According to r2SCANh, Mg2SiO4 (space group P-3m1) has a calculated VBM–CBM gap of 6.5 eV. When Mg2SiO4 (forsterite, Pnma) is measured, the optical gap is 7.5 eV (single crystal, onset of absorption, possibly excitonic, band gap may be higher, optical transmission).

At the HSE12 level, HfZrSe2Te2 (space group P-3m1) (-1% biaxial strain in the (0001) plane) shows a calculated VBM–CBM gap of 0.0 eV.

According to WC, Rb2KInBr4 (space group P2/m) (+2% uniaxial strain along [001], other dimensions held) has a calculated VBM–CBM gap of 3.1 eV.

According to AM05, KAsF6 (space group R-3) (remark: doubtful: the cell may not be fully relaxed) has a calculated VBM–CBM gap of 5.5 eV.

At the B3PW91 level, K2Ag2ThS4 (space group C2/m) (+1.6% uniaxial strain along [100]) shows a calculated VBM–CBM gap of 2.8 eV.

At the WC level, BaIn4Bi2 (space group C2/m) shows a calculated VBM–CBM gap of 0.0 eV.

At the r2SCAN+D3(BJ) level, TiAu2 (space group I4/mmm) (-1.2% biaxial strain in the (100) plane) shows a calculated VBM–CBM gap of 0.0 eV.

At the DFT-LDA level, Sc2CuGa3 (space group Pmm2) shows a calculated VBM–CBM gap of 0.0 eV.

At the WC level, Rb2Li2SSe (space group P4mm) shows a calculated VBM–CBM gap of 2.6 eV.

According to WC, Re3Si (space group Pm-3n) has a calculated VBM–CBM gap of 0.0 eV.

According to GGA-PBEsol, OsSb2 (space group Pnnm) has a calculated VBM–CBM gap of 0.3 eV. When it is measured, the band gap is 0.2 eV.

According to GGA-PBEsol, Bi2O2S (space group Pnnm) (-0.5% uniaxial strain along [001]) has a calculated VBM–CBM gap of 0.8 eV.

At the DFT-LDA level, IrPS (space group P2_13) shows a calculated VBM–CBM gap of 1.7 eV.

According to r²SCAN, Sn3PbO8 (space group Pm) has a calculated VBM–CBM gap of 1.0 eV.

At the HSE level, Sr2Ag2HfSe5 (space group C2/m) shows a calculated VBM–CBM gap of 1.0 eV.

At the DFT-LDA level, K2CdSnS4 (space group I-42m) (+1% biaxial strain in the (110) plane) shows a calculated VBM–CBM gap of 2.1 eV. When unstrained K2CdSnS4 (monoclinic) is measured, the band gap is 2.2 eV.

According to r²SCAN, Al2NP (space group P3m1) (-0.5% biaxial strain in the (0001) plane) has a calculated VBM–CBM gap of 0.2 eV.

At the HSE level, TiFeCoGa (space group F-43m) (on the lattice of TiFeCoAl) shows a calculated VBM–CBM gap of 1.0 eV.

At the HSE level, MgTe (space group Fm-3m) shows a calculated VBM–CBM gap of 1.0 eV. In the lab, MgTe (F-43m) shows a band gap of 3.67 eV (2 K).

According to r2SCAN+SOC, Ca3BN3 (space group P4/mmm) has a calculated VBM–CBM gap of 0.9 eV.

According to evGW0@r2SCAN, ZnHfN2 (space group P3m1) (+4.5% uniaxial strain along [0001]) has a calculated VBM–CBM gap of 3.0 eV.

At the AM05 level, In3GaAs4 (space group P-4m2) shows a calculated VBM–CBM gap of 0.0 eV. Experiment gives In3GaAs4 (alloy, F-43m) a band gap of 0.57 eV (13 K, photoluminescence).

According to mTASK, WO3 (space group Pbcm) (+1.5% uniaxial strain along [100]) has a calculated VBM–CBM gap of 2.2 eV. Experimentally, WO3 (P21/c) has a band gap of 2.7 eV (n-type).

At the optB88-vdW level, Zn2GeSiP4 (space group I-4) (on the lattice of Zn2GeSiAs4) shows a calculated VBM–CBM gap of 0.6 eV.

At the r2SCAN50 level, AuCrS2 (space group R-3m) shows a calculated VBM–CBM gap of 4.6 eV.

According to HISS, Mo2Ge (space group I4/mmm) has a calculated VBM–CBM gap of 0.0 eV.

At the HSEsol+SOC level, Sc3N2 (space group P-3m1) shows a calculated VBM–CBM gap of 0.0 eV.

According to r²SCAN, Mo2IrNiCu2Al2 (space group P-4m2) has a calculated VBM–CBM gap of 0.0 eV.

According to AM05, K (space group Im-3m) has a calculated VBM–CBM gap of 0.0 eV. In experiments on it, the band gap is 0 eV (bcc, a metal, no gap).

According to HISS, V3MoS5Se3 (space group P3m1) has a calculated VBM–CBM gap of 0.0 eV.

At the HSE06+D3 level, 2H-WSe2 (+2.25% shear strain between [1-100] and [11-20]) shows a calculated VBM–CBM gap of 1.5 eV. Experiment gives unstrained WSe2 (P63/mmc) a band gap of 1.2 eV (indirect).

At the HSE level, CaZn3S2Se2 (space group R3m) shows a calculated VBM–CBM gap of 2.2 eV.